InGa2N2As (P3m1)
functional: OFR2
volume per atom: 16.2 Å^3/atom

ZrNbW2N2 (zirconium niobium tungsten nitride) (Amm2)
functional: DFT-HSE06
volume per atom: 13.3 Å^3/atom

Ca2GeTe2F2 (P-4m2)
functional: DFT-PBEsol
volume per atom: 22.9 Å^3/atom

intermetallic TaNi5 (F-43m), under uniaxial strain of +2.4% in the [111] direction
functional: PET-MAD-S 1.6 (machine-learned potential)
volume per atom: 11.7 Å^3/atom

SnSb2Te4 (R-3m), under uniaxial strain of -0.5% in the [1-100] direction
functional: r²SCAN+rVV10
volume per atom: 32.6 Å^3/atom
observed: unstrained SnSb2Te4 (R-3m): volume 31.94 Å³/atom (diffraction)

LaYAg2Te4 (lanthanum yttrium silver telluride) (P21)
functional: DFT (LDA)
volume per atom: 29.1 Å^3/atom

Zn5Se3STe (Cm), +1% biaxial strain in the (001) plane
functional: DFT-r2SCAN
volume per atom: 23.3 Å^3/atom

InGaPBi (P3m1)
functional: HSE12s
volume per atom: 28.5 Å^3/atom